Simulation summary

compound; space group; case; functional; remark; result; measured
Ba2Si3O8; P21/c; -; DFT (r2SCAN); -; "nearest neighbours (Si–O) 1.58 Å; nearest neighbours (Ba–O) 2.65 Å"; -
CaCu₃Ru₄O₁₂; Im3̄, #204; -; DFT (r2SCAN); -; volume 10.2 Å³/atom; volume = 10.25 Å³/atom (diffraction)
Ti₃MnFe₂; P4/mmm, #123; -; DFT (r2SCAN); -; "site moments (Mn) 1.38 μB; site moments (Fe) 0.35 μB"; -
AgZn₂GaO₄; I4̄2m, #121; self-localized electron; DFT (r2SCAN); no self-trapped carrier was found; trapping energy 0.00 eV; -
Bi4GeS7; Cm; (010) surface, ending in Bi4GeS7 over Bi4GeS7; r2SCAN+rVV10; -; tensile surface stress averaged over directions 0.0 N/m; -
SrCu; R3̄m, #166; -; r2SCAN+rVV10; -; volume 30.6 Å³/atom; -
CdAl₄As₄Se; R3m, #160; selenium-site fluorine (F_Se); hybrid DFT (HSE06); -; "transition level above valence band (+1/-1) 1.21 eV; transition level below conduction band (+1/-1) 1.03 eV"; -
kesterite-type Ag₂ZnGeSe₄; -; selenium-site fluorine (F_Se); r2SCAN with HSE06 band edges; -; "zero phonon line (hole capture at charge -1) 0.74 eV; relaxation energy (hole capture at charge -1) 0.20 eV; mean phonon energy (hole capture at charge -1) 18 meV; lower bound on the Huang Rhys factor (hole capture at charge -1) 11.3; classical barrier to nonradiative capture (hole capture at charge -1) 0.36 eV; emission peak if radiative (hole capture at charge -1) 0.54 eV"; -
BaP₁₀(110) surface; Cmc2₁, #36; outermost layer P, subsurface P and P; DFT (r2SCAN); -; "filled surface states above valence top 0.36 eV; empty surface states below conduction bottom 0.30 eV; tensile surface stress averaged over directions 0.8 N/m"; -
alpha-quartz SiO2; P3221; Si vacancy; hybrid DFT (HSE06); -; net spin moment (charge 0) 0 μB; -
KNa₂O(OH); I4mm, #107; potassium self-interstitial (Kᵢ); r2SCAN with HSE06 band edges; -; "transition level above valence band (+1/0) 3.80 eV; transition level below conduction band (+1/0) 0.04 eV"; -
Sb2F7; P21/m; S on F's site, site 2e at 0.34 0.25 0.62; r2SCAN+rVV10 with HSE06 band edges; further charges may be stable; emission width at 300 K (electron capture at charge 0) 0.66 eV; -
YPt2B; P6222; neutral Y vacancy, Y-rich; DFT (r2SCAN); -; defect formation energy 4.59 eV; -
Ba₂TbNbO₆(100) surface; I4/m, #87; outermost layer O, subsurface O and Ba₂TbNbO₂; DFT (r2SCAN); -; surface energy 1.14 J/m2; -
Sr₃B₂S₆; C2/c, #15; sulfur-site fluorine (F_S), 8f site at (0.22, 0.31, 0.78), most favorable growth conditions for the defect; r2SCAN with HSE06 band edges; -; formation energy with Fermi level in mid gap 1.22 eV; -
Sc₃.₈₇₅Al₀.₁₂₅C₃; I4̄3d, #220; random solid solution; hybrid DFT (HSE06); -; "calculated band gap with spin-orbit coupling 1.08 eV; calculated least direct gap 1.10 eV; calculated gap bowing 9.26 eV"; -
Mg₃MoO₆(112̄0) surface; R3, #146; outermost layer O, subsurface 2 O, from the bulk band edges; hybrid DFT (HSE06); -; electron affinity 4.81 eV; -
AlTa₂O₆(001) surface; P4₂/mnm, #136; outermost layer TaO₂, subsurface AlO₂, from the bulk band edges; DFT (r2SCAN); -; electron affinity 4.39 eV; -
Cu10Te4S13; Cm; F on S's site, site 4b at 0.37 0.37 0.52; r2SCAN with HSE06 band edges; further charges may be stable; "transition level above valence band (+1/-1) 0.65 eV; transition level below conduction band (+1/-1) 0.60 eV"; -
Ba4Sr8Ca; R-3m; (0001) surface, ending in half a plane of Ca over Sr; DFT (r2SCAN); -; surface energy 0.46 J/m2; -
SrRh₂O₆(101̄1) surface; P3̄1m, #162; outermost layer 2 O, subsurface Rh, from the bulk band edges; DFT (r2SCAN); -; ionization energy 5.89 eV; -
D03 TaW₃(111) surface; -; outermost layer W, subsurface W and W; DFT (r2SCAN); -; work function 4.29 eV; -
CsNiF₃(011̄2) surface; R3̄m, #166; outermost layer a half-occupied layer of F, subsurface Cs, from the bulk band edges; hybrid DFT (HSE06); -; electron affinity 1.14 eV; -
orthorhombic Cr₃C₂(100) surface; -; outermost layer Cr, subsurface C; DFT (r2SCAN); -; tensile surface stress averaged over directions -1.9 N/m; -